Relaxed structures from a DFT study of Mo on Al's site in LaAlO3 (R-3c)

They can include metastable forms and reference structures, such as a clean host or a free molecule. Learned potentials proposed many of the starting structures, and made any amorphous part.

A periodic cell (Al15La16MoO48, charge +2, net moment 1 μB), relaxed in HSE06:
80
Lattice="-5.3688 3.0997 8.7405 -5.3688 -3.0997 -8.7405 0 -6.1993 8.7405" pbc="T T T"
La -5.386 -3.099 -5.367
Al -2.686 -1.553 -4.371
O -5.209 -4.637 -3.293
O -6.775 -2.443 -3.276
O -4.095 -2.186 -3.259
Al -5.367 -3.102 -2.188
La -5.348 -6.087 -1.118
O -6.656 -4 -1.118
O -3.975 -3.787 -1.1
La -7.97 -1.62 -1.137
O -5.499 -1.571 -1.078
La -2.782 -1.603 -1.117
Al -2.686 -4.653 -0.001
Al -5.37 -0.003 -0.001
Mo -0.002 -0.004 -0.001
O -2.496 -3.054 1.036
O -5.11 -7.688 1.074
O -6.769 -5.567 1.07
O -4.088 -5.233 1.142
O -7.888 -3.09 1.082
La -5.372 -3.098 1.122
O -9.514 -0.939 1.084
O -4.132 -0.906 1.122
O -6.833 -0.621 1.073
O -1.474 -0.548 1.165
Al -5.365 -6.169 2.206
Al -8.026 -1.57 2.207
Al -2.716 -1.563 2.207
O -6.642 -7.159 3.227
O -3.958 -6.822 3.307
O -5.577 -4.662 3.306
La -2.697 -4.653 3.289
La -8.048 -4.641 3.286
O -9.318 -2.482 3.259
O -3.948 -2.521 3.257
O -6.622 -2.178 3.278
O -1.26 -2.193 3.259
O -8.259 -0.005 3.255
La -5.367 -0.015 3.288
O -2.885 -0.036 3.335
Al -5.37 -3.103 4.369
Al -0.001 -3.103 4.369
Al -2.686 1.547 4.369
O -7.856 -6.17 5.403
O -5.164 -1.544 5.433
O -6.782 0.616 5.431
La -5.374 -6.192 5.451
O -2.481 -6.2 5.483
O -9.481 -4.013 5.479
O -4.119 -4.028 5.461
O -6.792 -3.685 5.482
O -1.423 -3.725 5.479
La -8.044 -1.552 5.45
La -2.691 -1.563 5.452
O -4.099 0.953 5.511
Al -8.024 -4.643 6.531
Al -2.714 -4.636 6.532
Al -5.375 -0.036 6.533
O -9.267 -5.657 7.574
O -6.608 -5.3 7.616
La -5.369 -3.107 7.617
O -6.652 -0.973 7.597
O -3.907 -5.584 7.665
O -1.226 -5.267 7.655
O -8.244 -3.152 7.703
O -2.853 -3.116 7.656
O -3.972 -0.639 7.669
O -5.63 1.482 7.664
Al -2.686 -1.553 8.739
O -5.241 -4.635 9.816
O -6.765 -2.419 9.839
La -7.959 -4.603 9.855
La -2.77 -4.587 9.875
O -4.085 -2.206 9.857
La -5.392 -0.116 9.856
Al -5.373 -3.104 10.927
O -6.646 -4.019 11.997
O -3.966 -3.762 12.014
O -5.531 -1.568 12.032
La -5.355 -3.108 14.107

A periodic cell (Al15La16MoO48, charge +1, net moment 2 μB), relaxed in HSE06:
80
Lattice="-5.3688 3.0997 8.7405 -5.3688 -3.0997 -8.7405 0 -6.1993 8.7405" pbc="T T T"
La -5.374 -3.086 -5.405
Al -2.685 -1.55 -4.369
O -5.202 -4.637 -3.29
O -6.774 -2.449 -3.282
O -4.093 -2.181 -3.254
Al -5.366 -3.1 -2.188
La -5.36 -6.116 -1.095
O -6.653 -4.003 -1.119
O -3.968 -3.765 -1.092
La -7.99 -1.611 -1.114
O -5.52 -1.563 -1.082
La -2.752 -1.584 -1.112
Al -2.685 -4.65 0.001
Al -5.37 0 0.001
Mo 0 0 0.002
O -2.475 -3.051 1.037
O -5.072 -7.647 1.128
O -6.774 -5.575 1.061
O -7.851 -3.113 1.103
La -5.369 -3.091 1.116
O -9.471 -1.023 1.099
O -4.129 -0.914 1.114
O -6.817 -0.617 1.084
O -4.085 -5.201 1.156
O -1.481 -0.544 1.172
Al -5.361 -6.164 2.208
Al -8.034 -1.568 2.204
Al -2.709 -1.557 2.204
O -6.644 -7.15 3.235
O -3.954 -6.787 3.34
La -2.683 -4.65 3.292
La -8.057 -4.647 3.286
O -5.595 -4.65 3.3
O -9.298 -2.496 3.286
O -3.94 -2.521 3.255
O -6.616 -2.155 3.29
O -1.246 -2.174 3.255
O -8.268 0.008 3.255
La -5.369 -0.003 3.285
O -2.893 -0.03 3.332
Al -5.37 -3.1 4.371
Al -0.001 -3.1 4.371
Al -2.685 1.55 4.371
O -7.845 -6.17 5.411
O -5.144 -1.55 5.443
O -6.786 0.587 5.402
La -5.368 -6.197 5.458
O -2.47 -6.208 5.487
O -9.494 -4.027 5.487
O -4.124 -4.044 5.453
O -6.798 -3.679 5.487
O -1.441 -3.704 5.457
La -8.057 -1.551 5.451
La -2.681 -1.553 5.454
O -4.094 0.95 5.508
Al -8.03 -4.643 6.538
Al -2.705 -4.632 6.538
Al -5.379 -0.036 6.534
O -9.258 -5.656 7.569
O -6.61 -5.285 7.628
O -1.268 -5.178 7.642
La -5.372 -3.105 7.629
O -2.889 -3.086 7.638
O -6.656 -0.998 7.586
O -5.667 1.447 7.615
O -3.924 -5.581 7.659
O -8.265 -3.148 7.705
O -3.964 -0.624 7.68
Al -2.685 -1.55 8.742
O -5.22 -4.637 9.825
O -6.772 -2.436 9.836
La -5.379 -0.086 9.838
La -7.99 -4.615 9.854
La -2.75 -4.587 9.857
O -4.086 -2.197 9.861
Al -5.373 -3.099 10.93
O -6.646 -4.02 11.996
O -3.964 -3.75 12.024
O -5.537 -1.563 12.033
La -5.364 -3.116 14.145

A periodic cell (Al15La16MoO48, net moment 3 μB), relaxed in HSE06:
80
Lattice="-5.3688 3.0997 8.7405 -5.3688 -3.0997 -8.7405 0 -6.1993 8.7405" pbc="T T T"
La -5.373 -3.099 -5.457
Al -2.685 -1.55 -4.369
O -5.2 -4.633 -3.293
O -6.774 -2.449 -3.284
O -4.091 -2.177 -3.249
Al -5.369 -3.1 -2.189
La -5.368 -6.15 -1.098
O -6.65 -4.017 -1.124
O -3.964 -3.754 -1.089
La -8.014 -1.583 -1.089
O -5.532 -1.565 -1.08
La -2.736 -1.568 -1.094
Al -2.685 -4.65 0.001
Al -5.37 0 0.001
Mo -0.001 0 0.001
O -6.775 -5.597 1.047
O -2.472 -3.057 1.036
O -5.052 -7.638 1.136
O -7.819 -3.133 1.119
La -5.367 -3.1 1.107
O -9.448 -1.078 1.144
O -4.159 -0.932 1.126
O -6.813 -0.607 1.084
O -4.083 -5.194 1.163
O -1.557 -0.537 1.197
Al -5.361 -6.168 2.206
Al -8.031 -1.574 2.208
Al -2.714 -1.557 2.208
O -6.647 -7.174 3.218
O -3.956 -6.779 3.349
La -8.065 -4.659 3.284
O -5.614 -4.656 3.297
La -2.671 -4.654 3.29
O -9.275 -2.517 3.314
O -3.934 -2.541 3.254
O -1.235 -2.174 3.253
O -6.602 -2.139 3.291
O -8.269 0.009 3.263
La -5.374 0.014 3.283
O -2.921 -0.045 3.363
Al -5.37 -3.1 4.371
Al -0.001 -3.1 4.371
Al -2.685 1.55 4.371
O -7.818 -6.155 5.379
O -1.463 -3.684 5.428
O -5.126 -1.544 5.445
O -6.784 0.579 5.393
La -5.365 -6.212 5.46
O -2.469 -6.208 5.48
O -4.137 -4.061 5.451
O -9.505 -4.026 5.489
O -6.806 -3.658 5.488
La -8.069 -1.545 5.453
La -2.673 -1.543 5.459
O -4.092 0.973 5.524
Al -8.025 -4.643 6.534
Al -2.709 -4.626 6.535
Al -5.378 -0.032 6.536
O -9.183 -5.662 7.545
O -6.58 -5.268 7.617
O -1.291 -5.122 7.598
La -5.371 -3.101 7.635
O -2.92 -3.067 7.624
O -6.656 -1.007 7.579
O -5.687 1.438 7.606
O -3.926 -5.593 7.658
O -8.267 -3.143 7.707
O -3.964 -0.603 7.695
Al -2.685 -1.55 8.741
La -8.003 -4.633 9.837
O -5.207 -4.635 9.822
La -2.726 -4.616 9.832
O -6.775 -2.446 9.832
La -5.373 -0.049 9.84
O -4.09 -2.182 9.866
Al -5.37 -3.1 10.931
O -6.649 -4.022 11.991
O -3.965 -3.751 12.026
O -5.539 -1.566 12.035
La -5.365 -3.102 14.199

A periodic cell (Al15La16MoO48, charge -1, net moment 2 μB), relaxed in HSE06 with forces of up to 0.10 eV/Å left:
80
Lattice="-5.3688 3.0997 8.7405 -5.3688 -3.0997 -8.7405 0 -6.1993 8.7405" pbc="T T T"
La -5.383 -3.09 -5.642
Al -2.685 -1.55 -4.369
O -5.217 -4.648 -3.286
O -6.778 -2.44 -3.284
O -4.08 -2.19 -3.26
Al -5.366 -3.099 -2.216
La -5.363 -6.146 -1.072
O -6.648 -4.001 -1.118
O -3.964 -3.755 -1.097
La -8.011 -1.59 -1.066
O -5.517 -1.557 -1.097
La -2.735 -1.566 -1.069
Al -2.686 -4.65 0.001
Al -5.37 0 0.001
Mo -0.001 0 0.001
O -6.779 -5.6 1.033
O -2.481 -3.065 1.031
O -5.038 -7.587 1.13
O -7.799 -3.164 1.149
La -5.367 -3.101 1.107
O -9.413 -1.147 1.108
O -6.823 -0.616 1.052
O -1.648 -0.555 1.133
O -4.083 -5.173 1.167
O -4.203 -0.951 1.15
Al -5.359 -6.15 2.207
Al -8.021 -1.583 2.205
Al -2.73 -1.563 2.204
O -6.65 -7.155 3.217
O -1.221 -2.171 3.221
O -8.271 0.025 3.225
La -8.091 -4.681 3.292
La -2.643 -4.667 3.296
O -5.631 -4.64 3.284
O -3.914 -2.554 3.272
O -9.253 -2.516 3.341
O -6.583 -2.11 3.289
La -5.375 0.046 3.289
O -3.955 -6.755 3.363
O -2.916 -0.045 3.358
Al -5.369 -3.1 4.371
Al -0.001 -3.1 4.371
Al -2.685 1.549 4.371
O -7.824 -6.155 5.384
O -1.486 -3.683 5.402
La -8.096 -1.532 5.446
La -2.649 -1.519 5.45
O -6.784 0.555 5.379
La -5.365 -6.246 5.453
O -2.469 -6.224 5.518
O -4.156 -4.091 5.453
O -9.519 -4.029 5.521
O -6.825 -3.647 5.47
O -5.108 -1.559 5.458
O -4.09 0.956 5.525
Al -8.009 -4.637 6.538
Al -2.718 -4.617 6.538
Al -5.38 -0.05 6.536
O -9.091 -5.645 7.609
O -6.536 -5.249 7.592
O -1.326 -5.052 7.634
La -5.371 -3.1 7.635
O -2.94 -3.035 7.593
O -6.655 -1.027 7.576
O -5.701 1.387 7.612
O -3.916 -5.585 7.69
O -8.258 -3.135 7.711
O -3.961 -0.599 7.71
Al -2.685 -1.55 8.742
La -8.003 -4.635 9.812
O -5.222 -4.642 9.839
La -2.728 -4.61 9.809
O -6.775 -2.445 9.839
La -5.375 -0.053 9.815
O -4.092 -2.198 9.86
Al -5.373 -3.101 10.958
O -6.659 -4.01 12.003
O -3.962 -3.76 12.027
O -5.523 -1.552 12.028
La -5.357 -3.11 14.384

A periodic cell (Al15La16MoO48, charge -2, net moment 1 μB), relaxed in HSE06 with forces of up to 0.11 eV/Å left:
80
Lattice="-5.3688 3.0997 8.7405 -5.3688 -3.0997 -8.7405 0 -6.1993 8.7405" pbc="T T T"
La -5.385 -3.08 -5.713
O -5.21 -4.655 -3.3
O -6.757 -2.433 -3.302
O -4.058 -2.195 -3.248
Al -5.355 -3.117 -2.221
O -6.656 -4.01 -1.14
O -3.962 -3.764 -1.098
La -7.995 -1.603 -1.072
O -5.511 -1.573 -1.097
La -2.718 -1.52 -1.056
La -5.39 -6.253 -1.043
O -6.777 -5.587 1.021
O -2.468 -3.043 1
O -5.043 -7.559 1.132
O -7.78 -3.165 1.138
La -5.354 -3.103 1.082
O -9.315 -1.122 1.072
O -4.2 -0.943 1.138
O -6.773 -0.617 1.069
O -1.697 -0.507 1.125
O -4.072 -5.155 1.186
Al -5.363 -6.138 2.207
Al -7.995 -1.585 2.201
Al -2.735 -1.555 2.193
O -6.664 -7.159 3.193
O -3.915 -2.57 3.241
O -1.223 -2.159 3.208
O -8.268 0.021 3.225
La -8.109 -4.689 3.275
La -2.626 -4.675 3.274
O -5.653 -4.643 3.284
O -9.251 -2.518 3.324
O -6.579 -2.108 3.291
La -5.378 0.063 3.271
O -3.974 -6.756 3.374
O -2.932 -0.054 3.368
Al -5.369 -3.099 4.359
O -7.802 -6.145 5.348
O -6.764 0.556 5.347
O -4.157 -4.091 5.425
O -1.484 -3.684 5.4
O -5.085 -1.556 5.435
La -8.111 -1.525 5.446
La -2.631 -1.512 5.445
La -5.359 -6.26 5.451
O -2.472 -6.221 5.497
O -9.512 -4.04 5.518
O -6.822 -3.627 5.476
O -4.07 0.957 5.526
Al -7.997 -4.645 6.527
Al -2.747 -4.614 6.519
Al -5.374 -0.061 6.513
O -6.666 -1.045 7.535
O -9.016 -5.702 7.6
O -3.968 -5.584 7.647
O -6.529 -5.253 7.578
La -5.382 -3.096 7.638
O -2.962 -3.03 7.579
O -5.692 1.357 7.591
O -1.444 -5.071 7.663
O -8.266 -3.158 7.722
O -3.964 -0.612 7.701
Al -5.369 -6.199 8.729
Al -8.054 -1.55 8.73
Al -2.685 -1.55 8.73
La -8.018 -4.681 9.777
O -5.225 -4.628 9.817
La -2.739 -4.603 9.794
O -6.774 -2.435 9.818
La -5.35 0.047 9.768
O -4.084 -2.188 9.86
Al -5.382 -3.084 10.943
O -6.682 -4.005 11.966
O -3.977 -3.769 12.018
O -5.527 -1.544 12.019
Al -8.052 -4.649 13.101
Al -2.684 -4.649 13.1
Al -5.368 -0.001 13.102
La -5.35 -3.118 14.454
Mo -5.366 -3.093 17.46

A periodic cell (Al15La16MoO48, charge -3), relaxed in HSE06:
80
Lattice="-5.3688 3.0997 8.7405 -5.3688 -3.0997 -8.7405 0 -6.1993 8.7405" pbc="T T T"
La -5.379 -3.092 -5.69
O -5.231 -4.641 -3.311
O -6.759 -2.425 -3.312
O -4.074 -2.205 -3.279
Al -5.365 -3.099 -2.218
La -5.363 -6.221 -1.059
O -6.663 -3.984 -1.138
O -3.975 -3.772 -1.106
La -8.064 -1.561 -1.053
O -5.498 -1.557 -1.108
La -2.675 -1.522 -1.053
O -6.782 -5.579 1.015
O -2.486 -3.078 1.011
O -6.801 -0.614 1.04
O -5.05 -7.566 1.101
O -7.796 -3.163 1.142
La -5.366 -3.101 1.073
O -9.391 -1.134 1.096
O -4.203 -0.948 1.145
O -1.649 -0.569 1.114
O -4.079 -5.165 1.171
Al -5.363 -6.145 2.191
Al -8.012 -1.581 2.191
Al -2.73 -1.568 2.187
O -6.647 -7.168 3.192
O -3.906 -2.582 3.239
O -1.218 -2.164 3.207
O -8.276 0.021 3.215
La -8.121 -4.699 3.283
La -2.61 -4.688 3.287
O -5.659 -4.642 3.266
O -9.245 -2.512 3.335
O -6.568 -2.091 3.266
La -5.373 0.084 3.282
O -3.968 -6.756 3.358
O -2.917 -0.06 3.361
Al -5.368 -3.099 4.344
O -7.807 -6.143 5.352
O -4.166 -4.098 5.418
O -1.492 -3.681 5.382
O -6.824 -3.621 5.444
O -5.083 -1.559 5.418
La -8.118 -1.532 5.447
O -6.779 0.544 5.354
La -5.35 -6.262 5.454
O -2.498 -6.217 5.515
O -9.496 -4.01 5.524
La -2.635 -1.501 5.452
O -4.077 0.937 5.539
Al -7.968 -4.617 6.525
Al -2.752 -4.594 6.522
Al -5.384 -0.092 6.522
O -6.462 -5.232 7.526
O -2.984 -2.985 7.534
O -6.679 -1.106 7.502
La -5.37 -3.099 7.646
O -8.891 -5.606 7.699
O -3.939 -5.564 7.675
O -1.465 -4.928 7.721
O -8.24 -3.131 7.708
O -3.972 -0.626 7.704
O -5.769 1.192 7.712
Al -5.362 -6.195 8.721
Al -8.054 -1.558 8.721
Al -2.691 -1.544 8.721
La -8.044 -4.664 9.769
O -5.228 -4.642 9.826
La -2.692 -4.623 9.774
O -6.769 -2.434 9.825
La -5.378 -0.009 9.78
O -4.081 -2.204 9.852
Al -5.373 -3.101 10.955
O -6.69 -4.011 11.956
O -3.948 -3.789 11.984
O -5.508 -1.527 11.986
Al -8.044 -4.644 13.104
Al -2.693 -4.645 13.104
Al -5.366 -0.011 13.104
La -5.352 -3.108 14.667
Mo -5.365 -3.099 17.346

A periodic cell (Al15La16MoO48, charge +3), relaxed in DD-RSH-CAM:
80
Lattice="-5.3688 3.0997 8.7405 -5.3688 -3.0997 -8.7405 0 -6.1993 8.7405" pbc="T T T"
La -5.369 -3.099 -5.332
Al -2.685 -1.55 -4.369
O -5.228 -4.641 -3.281
O -6.772 -2.436 -3.274
O -4.092 -2.204 -3.265
Al -5.369 -3.1 -2.186
La -5.353 -6.063 -1.135
O -6.664 -3.969 -1.108
O -3.981 -3.791 -1.098
La -7.945 -1.631 -1.133
O -5.472 -1.563 -1.085
La -2.812 -1.601 -1.135
Al -2.686 -4.65 0.001
Al -5.37 0 0.001
Mo -0.001 0 0.001
O -5.169 -7.768 1.067
O -6.758 -5.572 1.067
O -4.088 -5.284 1.121
O -7.903 -3.099 1.099
La -5.371 -3.103 1.125
O -2.521 -3.054 1.053
O -9.513 -0.923 1.078
O -4.103 -0.888 1.112
O -6.813 -0.649 1.077
O -1.411 -0.578 1.094
Al -5.368 -6.156 2.216
Al -8.016 -1.573 2.216
Al -2.724 -1.571 2.217
O -6.638 -7.13 3.238
O -3.964 -6.846 3.287
O -5.544 -4.65 3.295
La -8.043 -4.632 3.289
La -2.705 -4.649 3.29
O -9.318 -2.46 3.275
O -3.957 -2.485 3.271
O -6.623 -2.19 3.284
O -1.26 -2.187 3.252
O -8.224 -0.004 3.26
La -5.36 -0.016 3.291
O -2.844 -0.018 3.299
Al -5.369 -3.1 4.372
Al -0.001 -3.1 4.371
Al -2.685 1.55 4.371
O -7.896 -6.181 5.443
O -5.196 -1.549 5.448
La -5.379 -6.183 5.453
O -2.515 -6.195 5.482
O -9.48 -4.013 5.49
O -4.115 -4.01 5.459
O -6.784 -3.715 5.47
O -1.421 -3.74 5.467
La -8.035 -1.55 5.451
La -2.698 -1.568 5.451
O -6.775 0.646 5.456
O -4.101 0.931 5.505
Al -8.015 -4.63 6.525
Al -2.722 -4.627 6.527
Al -5.371 -0.043 6.527
O -9.329 -5.622 7.648
O -6.636 -5.312 7.63
La -5.368 -3.1 7.617
O -2.836 -3.1 7.643
O -6.651 -0.916 7.622
O -3.925 -5.552 7.666
O -1.226 -5.277 7.665
O -8.218 -3.146 7.688
O -3.981 -0.628 7.676
O -5.571 1.569 7.677
Al -2.685 -1.55 8.742
O -5.267 -4.638 9.828
O -6.758 -2.408 9.839
O -4.076 -2.231 9.85
La -7.926 -4.598 9.876
La -2.795 -4.568 9.875
La -5.385 -0.136 9.88
Al -5.37 -3.1 10.928
O -6.647 -3.996 12.008
O -3.968 -3.764 12.017
O -5.511 -1.56 12.024
La -5.371 -3.103 14.075

A periodic cell (Al15La16MoO48, charge +2, net moment 1 μB), relaxed in DD-RSH-CAM:
80
Lattice="-5.3688 3.0997 8.7405 -5.3688 -3.0997 -8.7405 0 -6.1993 8.7405" pbc="T T T"
La -5.384 -3.099 -5.366
Al -2.686 -1.553 -4.371
O -5.216 -4.637 -3.293
O -6.772 -2.439 -3.275
O -4.092 -2.192 -3.258
Al -5.367 -3.102 -2.188
La -5.347 -6.086 -1.119
O -6.659 -3.995 -1.118
O -3.977 -3.79 -1.101
La -7.968 -1.617 -1.137
O -5.493 -1.572 -1.077
La -2.78 -1.601 -1.118
Al -2.686 -4.653 -0.001
Al -5.37 -0.003 -0.001
Mo -0.002 -0.003 -0.001
O -2.507 -3.056 1.039
O -5.123 -7.69 1.072
O -6.767 -5.558 1.074
O -4.085 -5.241 1.139
O -7.897 -3.087 1.08
La -5.372 -3.101 1.12
O -9.514 -0.925 1.079
O -4.128 -0.899 1.12
O -6.826 -0.629 1.078
O -1.465 -0.557 1.163
Al -5.365 -6.171 2.205
Al -8.026 -1.571 2.208
Al -2.715 -1.562 2.207
O -6.645 -7.15 3.23
O -3.96 -6.829 3.305
O -5.563 -4.663 3.306
La -2.696 -4.651 3.287
La -8.047 -4.64 3.286
O -9.323 -2.474 3.256
O -3.955 -2.508 3.256
O -6.628 -2.188 3.277
O -1.267 -2.2 3.264
O -8.249 -0.008 3.259
La -5.365 -0.013 3.288
O -2.876 -0.035 3.335
Al -5.37 -3.103 4.369
Al -0.001 -3.103 4.369
Al -2.686 1.547 4.369
O -7.865 -6.171 5.404
O -5.177 -1.543 5.433
O -6.781 0.623 5.433
La -5.376 -6.192 5.451
O -2.492 -6.197 5.48
O -9.474 -4.006 5.475
O -4.112 -4.017 5.461
O -6.785 -3.697 5.482
O -1.417 -3.732 5.482
La -8.044 -1.555 5.45
La -2.693 -1.566 5.452
O -4.096 0.944 5.509
Al -8.025 -4.644 6.532
Al -2.714 -4.635 6.531
Al -5.376 -0.035 6.534
O -9.276 -5.648 7.576
O -6.613 -5.306 7.618
La -5.368 -3.106 7.619
O -6.656 -0.965 7.599
O -3.914 -5.577 7.66
O -1.226 -5.281 7.659
O -8.234 -3.149 7.699
O -2.843 -3.119 7.659
O -3.973 -0.648 7.665
O -5.617 1.485 7.667
Al -2.686 -1.553 8.74
O -5.247 -4.634 9.816
O -6.763 -2.415 9.839
La -7.96 -4.605 9.857
La -2.772 -4.589 9.876
O -4.082 -2.21 9.857
La -5.394 -0.119 9.858
Al -5.373 -3.104 10.926
O -6.649 -4.014 11.997
O -3.969 -3.766 12.014
O -5.524 -1.57 12.032
La -5.356 -3.108 14.105

A periodic cell (Al15La16MoO48, charge +1, net moment 2 μB), relaxed in DD-RSH-CAM with forces of up to 0.20 eV/Å left:
80
Lattice="-5.3688 3.0997 8.7405 -5.3688 -3.0997 -8.7405 0 -6.1993 8.7405" pbc="T T T"
La -5.377 -3.086 -5.405
Al -2.685 -1.55 -4.369
O -5.206 -4.637 -3.289
O -6.77 -2.446 -3.283
O -4.092 -2.186 -3.255
Al -5.366 -3.101 -2.187
La -5.363 -6.118 -1.098
O -6.653 -4 -1.118
O -3.971 -3.768 -1.092
La -7.99 -1.615 -1.118
O -5.514 -1.563 -1.083
La -2.748 -1.587 -1.116
Al -2.685 -4.649 0.001
Al -5.37 -0.001 0.001
Mo -0.002 -0.002 0
O -2.482 -3.054 1.04
O -5.083 -7.65 1.128
O -6.773 -5.569 1.063
O -7.857 -3.113 1.103
La -5.369 -3.096 1.115
O -9.467 -1.008 1.095
O -4.123 -0.909 1.11
O -6.81 -0.624 1.086
O -4.081 -5.21 1.152
O -1.475 -0.551 1.168
Al -5.36 -6.168 2.206
Al -8.038 -1.567 2.201
Al -2.706 -1.554 2.202
O -6.647 -7.143 3.239
O -3.956 -6.794 3.34
O -5.583 -4.651 3.297
La -2.686 -4.65 3.29
La -8.052 -4.646 3.288
O -9.302 -2.49 3.286
O -3.945 -2.51 3.254
O -6.624 -2.164 3.289
O -1.252 -2.18 3.261
O -8.261 0.007 3.257
La -5.369 -0.005 3.286
O -2.888 -0.027 3.329
Al -5.37 -3.1 4.371
Al -0.001 -3.1 4.371
Al -2.685 1.549 4.371
O -7.854 -6.173 5.414
O -5.156 -1.549 5.444
O -6.783 0.594 5.402
La -5.372 -6.196 5.456
O -2.479 -6.207 5.486
O -9.488 -4.021 5.483
O -4.115 -4.036 5.452
O -6.794 -3.691 5.488
O -1.437 -3.71 5.456
La -8.052 -1.551 5.454
La -2.686 -1.551 5.458
O -4.093 0.945 5.502
Al -8.033 -4.646 6.54
Al -2.701 -4.633 6.542
Al -5.379 -0.033 6.536
O -9.265 -5.648 7.575
O -6.617 -5.291 7.633
O -1.272 -5.19 7.647
La -5.37 -3.104 7.622
O -2.882 -3.088 7.642
O -6.657 -0.991 7.591
O -5.656 1.45 7.613
O -3.93 -5.576 7.656
O -8.257 -3.148 7.704
O -3.968 -0.632 7.68
Al -2.685 -1.55 8.741
O -5.224 -4.636 9.824
O -6.766 -2.431 9.834
La -5.376 -0.076 9.839
La -7.99 -4.614 9.861
La -2.748 -4.589 9.86
O -4.086 -2.2 9.86
Al -5.373 -3.1 10.93
O -6.647 -4.014 11.998
O -3.968 -3.753 12.025
O -5.532 -1.563 12.03
La -5.365 -3.114 14.148

A periodic cell (Al15La16MoO48, net moment 3 μB), relaxed in DD-RSH-CAM:
80
Lattice="-5.3688 3.0997 8.7405 -5.3688 -3.0997 -8.7405 0 -6.1993 8.7405" pbc="T T T"
La -5.374 -3.096 -5.452
Al -2.685 -1.55 -4.369
O -5.207 -4.633 -3.291
O -6.771 -2.445 -3.283
O -4.088 -2.184 -3.249
Al -5.369 -3.1 -2.188
La -5.367 -6.147 -1.099
O -6.652 -4.013 -1.124
O -3.966 -3.757 -1.09
La -8.011 -1.584 -1.091
O -5.526 -1.564 -1.082
La -2.737 -1.569 -1.096
Al -2.685 -4.65 0.001
Al -5.37 0 0.001
Mo -0.001 0 0.001
O -6.773 -5.591 1.048
O -2.481 -3.059 1.038
O -5.06 -7.637 1.14
O -7.826 -3.134 1.118
La -5.369 -3.1 1.109
O -9.443 -1.073 1.147
O -4.157 -0.927 1.124
O -6.809 -0.612 1.084
O -4.08 -5.199 1.16
O -1.554 -0.547 1.199
Al -5.359 -6.17 2.205
Al -8.033 -1.574 2.206
Al -2.713 -1.555 2.207
O -6.649 -7.166 3.222
O -3.957 -6.784 3.35
La -8.063 -4.658 3.284
O -5.602 -4.656 3.295
La -2.672 -4.654 3.29
O -9.28 -2.511 3.315
O -3.937 -2.531 3.255
O -1.239 -2.179 3.256
O -6.608 -2.147 3.29
O -8.262 0.008 3.265
La -5.374 0.012 3.284
O -2.915 -0.043 3.363
Al -5.37 -3.1 4.371
Al -0.001 -3.1 4.371
Al -2.685 1.55 4.371
O -7.824 -6.157 5.38
O -1.46 -3.688 5.427
O -5.136 -1.544 5.447
O -6.782 0.583 5.393
La -5.365 -6.212 5.458
O -2.477 -6.208 5.478
O -4.132 -4.053 5.452
O -9.501 -4.021 5.486
O -6.802 -3.669 5.488
La -8.066 -1.548 5.453
La -2.677 -1.541 5.459
O -4.09 0.967 5.521
Al -8.026 -4.645 6.535
Al -2.707 -4.626 6.536
Al -5.38 -0.03 6.537
O -9.184 -5.654 7.543
O -6.582 -5.273 7.618
O -1.296 -5.127 7.595
La -5.372 -3.098 7.633
O -2.914 -3.067 7.625
O -6.659 -1 7.582
O -5.679 1.437 7.602
O -3.931 -5.586 7.658
O -8.259 -3.141 7.705
O -3.966 -0.609 7.694
Al -2.685 -1.55 8.741
La -8.003 -4.63 9.839
O -5.213 -4.635 9.824
La -2.727 -4.618 9.834
O -6.772 -2.443 9.832
La -5.373 -0.053 9.84
O -4.087 -2.188 9.866
Al -5.37 -3.1 10.931
O -6.651 -4.017 11.991
O -3.968 -3.755 12.025
O -5.532 -1.566 12.033
La -5.366 -3.103 14.193

A periodic cell (Al15La16MoO48, charge -1, net moment 2 μB), relaxed in DD-RSH-CAM:
80
Lattice="-5.3688 3.0997 8.7405 -5.3688 -3.0997 -8.7405 0 -6.1993 8.7405" pbc="T T T"
La -5.382 -3.086 -5.641
Al -2.685 -1.55 -4.369
O -5.224 -4.649 -3.284
O -6.776 -2.437 -3.282
O -4.077 -2.195 -3.26
Al -5.366 -3.099 -2.216
La -5.362 -6.145 -1.071
O -6.65 -3.997 -1.117
O -3.964 -3.756 -1.097
La -8.01 -1.585 -1.063
O -5.511 -1.557 -1.098
La -2.733 -1.563 -1.068
Al -2.685 -4.649 0.001
Al -5.37 0 0.001
Mo -0.001 0 0.001
O -6.778 -5.596 1.033
O -2.489 -3.066 1.033
O -5.045 -7.581 1.138
O -7.805 -3.166 1.148
La -5.368 -3.103 1.109
O -9.406 -1.148 1.114
O -4.203 -0.949 1.148
O -6.817 -0.623 1.053
O -1.65 -0.565 1.139
O -4.08 -5.177 1.164
Al -5.357 -6.149 2.207
Al -8.021 -1.585 2.205
Al -2.731 -1.562 2.204
O -6.651 -7.149 3.22
O -1.223 -2.172 3.224
O -8.265 0.024 3.226
La -8.089 -4.678 3.292
La -2.642 -4.664 3.296
O -5.621 -4.641 3.283
O -9.257 -2.511 3.342
O -3.919 -2.544 3.272
O -6.588 -2.116 3.289
La -5.375 0.048 3.288
O -3.956 -6.758 3.365
O -2.91 -0.044 3.36
Al -5.37 -3.1 4.371
Al -0.001 -3.1 4.371
Al -2.685 1.549 4.371
O -7.83 -6.156 5.383
O -1.483 -3.688 5.4
La -8.097 -1.535 5.446
O -6.783 0.558 5.377
La -5.365 -6.247 5.453
O -2.475 -6.224 5.516
O -4.152 -4.084 5.453
O -9.516 -4.027 5.519
O -6.82 -3.656 5.47
O -5.119 -1.559 5.459
La -2.652 -1.522 5.45
O -4.088 0.95 5.522
Al -8.008 -4.638 6.539
Al -2.718 -4.615 6.538
Al -5.381 -0.051 6.535
O -9.09 -5.636 7.603
O -6.536 -5.252 7.594
O -1.334 -5.053 7.628
La -5.37 -3.097 7.633
O -2.934 -3.034 7.595
O -6.658 -1.023 7.579
O -5.694 1.381 7.604
O -3.922 -5.578 7.689
O -8.25 -3.132 7.709
O -3.961 -0.604 7.709
Al -2.685 -1.55 8.741
La -8.005 -4.637 9.81
O -5.227 -4.642 9.84
La -2.73 -4.615 9.806
O -6.774 -2.443 9.84
La -5.376 -0.056 9.813
O -4.09 -2.203 9.86
Al -5.373 -3.101 10.959
O -6.662 -4.004 12.002
O -3.963 -3.763 12.025
O -5.516 -1.551 12.026
La -5.359 -3.112 14.383
